First-principles data

Q: What does GGA-PBEsol give for Ti₃Co₃GeSi₂ (P6̄2m)?
A: The calculated bandgap is 0.00 eV.

Task: estimate the GGA-PBEsol result for copper.
Answer: average volume per atom 11.4 Å³/atom
Measurements on it find a volume of 11.81 Å³/atom (diffraction).

Q: What does HSE06@PBE give for CsHgAs₃O₆ (R3) (biaxially strained by +2% in the (0001) plane)?
A: The calculated bandgap is 2.53 eV.

Q: What does GGA-PBE give for magnesium niobate (P4₂/mnm) (biaxially strained by -1% in the (001) plane)?
A: The calculated bandgap is 2.22 eV.
In experiments on unstrained MgNb2O6 (Pbcn), the optical gap is 4.2 eV (single crystal, 15 K, optical absorption edge).